Calculated properties

Formula, Symmetry, Case, Theory, Remark, Result, observed
ordered HgTe0.5Se0.5, P-4m2, -, SevenNet-l3i5 (machine-learned potential), -, G_Hill 10.80 GPa; E_Hill 29.63 GPa; alloy formation enthalpy from the F-43m parent compounds HgTe and HgSe 15.11 meV per atom; Poisson's ratio (Voigt–Reuss–Hill average) 0.371; polycrystalline longitudinal elastic wave velocity vl 2.666 km s⁻¹; vt (polycrystal) 1.205 km s⁻¹, -
Mn3InC, Pm-3m, -, PET-OMat-S (machine-learned potential), -, polycrystalline longitudinal elastic wave velocity vl 4.856 km s⁻¹; vt (polycrystal) 2.701 km s⁻¹; ΘD (elastic) 390.9 K, -
cubic barium titanate, Pm-3m, -, DFT-r2SCAN, -, atomic volume 12.9 A^3/atom, volume 13.61 Å³/atom (diffraction)
Na3Bi (sodium bismuthide), Fm-3m, "neutral Bi-site vacancy, 32-site supercell, μ_Bi at the Bi-rich limit", DFT-PBEsol, doubtful, defect formation enthalpy ΔHf 2.15 eV, -
ordered CsCl0.6Br0.4, Cmmm, "neutral Cs-site vacancy (site 2 of 3), 30-atom cell, chemical potentials of the pure elements", DFT-PBEsol, -, defect formation enthalpy ΔHf 4.57 eV, -
clinopyroxene magnesium metagermanate, C2/c, -, DFT-PBE, -, atomic volume 11.3 A^3/atom, "volume 10.88 Å³/atom (293 K, diffraction)"
ordered Cs0.5Rb0.5MgCl3, P-6m2, -, DFT-PBE, -, density 2.723 g cm⁻³; average nearest-neighbor distance ⟨dNN⟩ 2.750 Å; cell length a 7.348 Å; c-axis length 6.255 Å; mean bond length at the Cs site for 12-fold coordination 3.771 Å; mean bond length at the Rb site for 12-fold coordination 3.769 Å, -
B1 hafnium carbide, -, "(001)-oriented surface, film 11.6 angstroms in thickness", DFT-PBEsol, -, average nearest-neighbor distance ⟨dNN⟩ 2.262 Å; separation of the film's two opposite outermost atomic planes 9.249 Å; closest atom–atom distance 2.211 Å, -
VSnSSe3, Cm, "two-dimensional structure, 2-layer stack", PBE+D3(BJ), -, density of states N(E) averaged over approximately EF ± 0.2 eV 0.471 states/eV per atom; near-EF spin polarization 52.10 %; largest local spin magnetic moment μ_spin 0.937 μ_B, -
bcc Fe, Im-3m, "(001) surface, 11.2 Å film", DFT-PBE, -, theoretical band gap 0.00 eV, "bulk Fe (Im-3m): band gap 0 eV (a metal, no gap)"
ordered TiSi0.5Ge0.5, C2/m, "(100)-oriented surface, film 8.7 angstroms in thickness", WC, doubtful: it includes the strain energy of another functional's geometry, surface energy per unit area 1.23 J m⁻², -
YNbO4 (yttrium niobate), P2_1, -, DFT-PBE, -, hole effective mass (harmonic mean over directions) 1.747 m₀, -
AsPTe3, C2/m, "two-dimensional structure, 2-layer stack", PBE+D3(BJ), doubtful, cleavage energy 0.62 J m⁻², -
CdSiAs2 (cadmium silicon arsenide), R3m, "(11-20)-oriented surface, film 8.2 angstroms in thickness", DFT-PBEsol, -, ionization energy 4.91 eV, -
BaAg2GeSe4, I222, -, r2SCAN+D3(BJ)-ATM, -, atomic volume 26.5 A^3/atom, volume 26.44 Å³/atom (diffraction)
TaInS2, P-6m2, "(11-20) surface, 5.0 Å film", DFT-PBE, doubtful, density of states N(E) averaged over approximately EF ± 0.2 eV 0.542 states/eV per atom, -